Computed values

ZrHfSi2O8 (space group I-4) by DFT-PBEsol -> V/N 9.7 A^3/atom
Pt3NiSi4 (space group Pmc21) by DFT-PBEsol -> V/N 14.2 A^3/atom
PdCoAs (space group Pnma) by DFT-PBE -> V/N 13.9 A^3/atom
Sn3MgO4 (space group Amm2) by PBE+D3(BJ) -> V/N 17.2 A^3/atom
WMoPb2O8 (space group I-4) by SCAN -> V/N 14.6 A^3/atom
NiTeSe (space group P3m1) by DFT-PBEsol -> V/N 19.4 A^3/atom
CSi3 (space group P2_1/m) by DFT-r2SCAN -> V/N 15.5 A^3/atom
PtHfGe2 (space group Pmn2_1) by DFT-PBE -> V/N 18.2 A^3/atom
TiTaO4 (space group Cmmm) by DFT-PBE -> V/N 11.5 A^3/atom
TiZrN (space group Cmmm) by SevenNet-l3i5 (machine-learned potential) -> V/N 14.4 A^3/atom
natisite-type TiLi2GeO5 by DFT-PBEsol -> V/N 10.7 A^3/atom
ordered Sc0.5Ga0.5N (space group Pmc2_1) by PET-MAD-S 1.6 (machine-learned potential) -> V/N 12.8 A^3/atom
Ti4FeMnO8 (space group F-43m) by DFT-PBEsol -> V/N 10.7 A^3/atom
ZnMg5O6 (space group C2/m) by DFT-PBE -> V/N 9.7 A^3/atom
In2Al2BP5 (space group Cm) by DFT-r2SCAN -> V/N 20.3 A^3/atom
hexagonal graphite (C) by rVV10 (remark: doubtful: the k-mesh, or the interpolation on it, may be too coarse) -> V/N 8.9 A^3/atom [measured: volume 8.82 Å³/atom (diffraction)]
ordered Hf0.5Ti0.5O2 (space group P2_1) by MACE-MPA-0+D3(BJ) (machine-learned potential) -> V/N 10.6 A^3/atom
SrCaZn4P4 (space group C2/m) by PET-OMat-S (machine-learned potential) -> V/N 20.2 A^3/atom
ZrHfGe2O8 (space group C222) by DFT-PBE -> V/N 12.7 A^3/atom
3C-AlN by MEAM (force field) -> V/N 10.4 A^3/atom [measured: AlN (P63mc): volume 10.43 Å³/atom (diffraction)]
W2Si3Ge (space group Amm2) by PET-MAD-S 1.6 (machine-learned potential) -> V/N 13.8 A^3/atom
Sn3TiS7Se (space group Cm) by PET-OMat-S+D3(BJ) (machine-learned potential) -> V/N 22.0 A^3/atom
wurtzite InSb (space group P63mc) by PET-OMAD-S (machine-learned potential) -> V/N 34.6 A^3/atom [measured: InSb (F-43m): volume 33.85 Å³/atom (diffraction)]
Cu2O (space group Pn-3m) by DFT-PBEsol -> V/N 12.6 A^3/atom [measured: volume 12.97 Å³/atom (diffraction)]
Mg3ZnSe4 (space group P-43m) by PET-MAD-S 1.6 (machine-learned potential) -> V/N 25.4 A^3/atom
LiCoPO4 (space group I-4) by DFT-PBEsol -> V/N 11.8 A^3/atom [measured: LiCoPO4 (Pnma): volume 10.15 Å³/atom (298 K, diffraction)]
GeSnSi2O8 (space group Immm) by MACE-MPA-0 (machine-learned potential) -> V/N 9.6 A^3/atom
RhCo (space group R-3m) by DFT-PBEsol -> V/N 12.3 A^3/atom
Bi4AsTe4Cl (space group C2/m) by PBE+D3(BJ) -> V/N 31.3 A^3/atom
KLi3 (space group Fm-3m) by DFT-r2SCAN -> V/N 33.0 A^3/atom
MnP-type NiSi by MACE-MPA-0 (machine-learned potential) -> V/N 12.1 A^3/atom [measured: volume 12.10 Å³/atom (diffraction)]
purple plague (AuAl2) (space group Fm-3m) by DFT-PBE -> V/N 18.6 A^3/atom [measured: volume 18.00 Å³/atom (diffraction)]